| compound | space group | system | experiment | functional | remark | result |
|---|---|---|---|---|---|---|
| YGaGe | P63/mmc | - | - | PET-OMAD-S (machine-learned potential) | - | C44 45.51 GPa; Poisson's ratio from the Hill-averaged bulk and shear moduli 0.347; polycrystalline longitudinal sound velocity 4.151 km s⁻¹; shear sound speed (polycrystalline) 2.010 km s⁻¹; Debye temperature from elastic constants 246.8 K |
| BaSi2 | P4332 | - | BaSi2 (P-3m1): volume 25.20 Å³/atom (diffraction) | LDA | - | atomic volume 24.3 Å^3/atom |
| Hf3Co2NiSi3 | P3m1 | - | - | MACE-MPA-0 (machine-learned potential) | without LO-TO splitting | highest Γ-point phonon frequency 308 cm-1 |
| Cs5AuO2S | P4/mmm | - | - | GGA-PBEsol | - | incompressibility 23 GPa |
| Al3NbMo4 | P4/mmm | -0.5% (100) biaxial strain | - | r²SCAN | - | density of electronic states g(E) within roughly 0.2 eV on either side of the Fermi level 0.557 states/eV per atom; E(ε) − E(0) 1.187 meV per atom; average in-plane normal stress (+ tensile, − compressive) -2.145 GPa |
| ZnAlSbSe | R3m | - | - | DD-PBE0 | - | calculated minimum direct energy gap 0.836 eV |
| As4Te2S | R-3m | - | - | vdW-DF3-opt2 | - | atomic volume 24.3 Å^3/atom |
| Mg2N | R-3m | - | - | r2SCAN+D3(BJ) | - | lowest optical phonon frequency at Γ (imaginary shown as negative) 288.2 cm-1 |
| Mn2FeSn | P4/mmm | - | - | GGA-PBEsol | - | formation energy 0.11 eV per atom |
| ordered Rb0.5Li0.5O3 | C2/m | - | - | r²SCAN | - | average Li-site bond length (14 nearest neighbors) 2.717 Å |
| Ga5NPAs3 | Cm | at 8 GPa | - | GGA-PBEsol | - | atomic volume 17.9 Å^3/atom |
| Si2H2Cl4 | P21/c | - | - | r²SCAN | - | calculated minimum direct energy gap 5.029 eV |